Crystal  Symmetry  System  Functional  Remark  Result  measured
U4Ir4TlIn  #83  (001) biaxial strain, ε = +1.5%  r2SCAN  doubtful  E(ε) − E(0) 4.564 meV atom⁻¹; direction-averaged in-plane stress σip (positive for tension) 2.343 GPa  -
Na2Zn2AsP  P-4m2  -  PBEsol+D3  doubtful: the gap is so narrow that the bands may be inverted  directionally averaged hole effective mass (harmonic mean) 0.058 mₑ  -
PdCu2Zn2  #166  -  r2SCAN+SOC  -  volume 12.9 Å³/atom  -
SnNb2O6  C2/c  -2.4% uniaxial strain along [100]  PBEsol  -  conduction-band effective mass 1.70 mₑ  -
Y2Cu4Pb5  #139  -  r2SCAN  -  crystal density 9.780 g/cm^3; avg. NN distance rNN 2.854 angstrom; lattice parameter along the a axis 4.519 angstrom; unit-cell edge length c 24.41 angstrom; mean radius of the first coordination shell around the lead site 3.025 angstrom  -
BaYCuTe2Se  Cmc21  -  PBEsol  -  volume 28.7 Å³/atom  -
NaBeAs  P63/mmc  -1% biaxial strain in the (10-10) plane  PBEsol  -  volume 18.2 Å³/atom  unstrained NaBeAs (P63/mmc): volume = 18.85 Å³/atom (diffraction)
rock salt KS  -  -  r2SCAN  -  mean density of states in a window of roughly ±0.2 eV centred on EF 3.635 states/eV per atom; average vF 1.101 10⁵ m/s; E − E(P-62m) 716.4 meV atom⁻¹  -
SiH2Br2  #15  P = 4 GPa  r2SCAN+D3(BJ)  -  conduction-band effective mass 0.50 mₑ  -
C10H4N2S2  #14  (010) biaxial strain, ε = +3%  DD-r2SCANH  -  theoretical Eg 3.86 eV  -
W2NiPt  Pmmm  -  LAK  -  mean density of states in a window of roughly ±0.2 eV centred on EF 0.666 states/eV per atom; average vF 3.831 10⁵ m/s  -
Cu3AuSn6  #166  -1% [0001] uniaxial strain  PBEsol  -  mean density of states in a window of roughly ±0.2 eV centred on EF 0.405 states/eV per atom; E(ε) − E(0) 0.462 meV atom⁻¹; σ (uniaxial, tension positive) -0.785 GPa  -
RuGe  #62  -  HSEsol  -  theoretical Eg 0.00 eV  RuGe (B20 cubic, P213): band gap = 0.15 eV (ceramic, electrical resistivity)
NaMg2AlSeS3  Cm  -1% biaxial strain in the (010) plane  PBEsol  -  volume 23.1 Å³/atom  -
CsNa2TaSe3O  #8  P = 1 GPa  mTASK  doubtful  conduction-band effective mass 2.62 mₑ  -
LiYRhSb  #216  -  PBEsol  -  volume 17.7 Å³/atom  -